With PBEsol, we obtain for InScO3 in C2/m (at 10 GPa) a lowest optical phonon at the zone centre (negative if imaginary) of 55.08 cm⁻¹, a mean electronic relative permittivity of 4.569 and a long-wavelength refractive index (mean over directions) of 2.138.
Calculations on wurtzite-derived MgGeN2 (-2% biaxial strain in the (001) plane) with PET-OMat-S+D3(BJ) (machine-learned potential) yield an energy relative to the unstrained cell of 10.31 meV/atom and a mean in-plane stress, positive in tension of -7.264 GPa.
With HSEsol, we obtain for VSnTe4 in #10 (remark: not the ground state) a computed band gap of 0.0 eV.
Calculations on ZrSi3O8 in #8 with PBEsol yield a volume of 10 Å³/atom.
With LDA, we obtain for ZrWSi2 in #47 (at 6 GPa) a volume of 15 Å³/atom.
Calculations on TaWC in #156 with PET-OMat-S (machine-learned potential) yield a lowest optical phonon at the zone centre (negative if imaginary) of 117.6 cm⁻¹.
With PBE0@PBE, we obtain for W3MoSe4Te4 in #25 (+3% biaxial strain in the (010) plane, other dimensions held) a computed band gap of 1.6 eV.
Calculations on Ni2GeSi in Pmn21 (+3% biaxial strain in the (001) plane, other dimensions held) with WC (remark: doubtful) yield a density of states within about 0.2 eV of the Fermi level of 0.318 states/eV per atom.
Calculations on cubic perovskite SrNbO3 with PBE yield a volume of 13 Å³/atom. Measurements on SrNbO3 (Pnma) find a volume of 13.07 Å³/atom (diffraction).
Calculations on MnCoPd3Ni3 in #115 with SevenNet-l3i5 (machine-learned potential) yield a volume of 13 Å³/atom.
Calculations on Si2N2O in Cmc21 (+2% uniaxial strain along [001], other dimensions held) with PBEsol+D3(BJ) yield a computed smallest direct gap of 5.249 eV.
Calculations on Y2ScGaO6 in R3 with MACE-MPA-0 (machine-learned potential) yield a lowest optical phonon at the zone centre (negative if imaginary) of 134.1 cm⁻¹.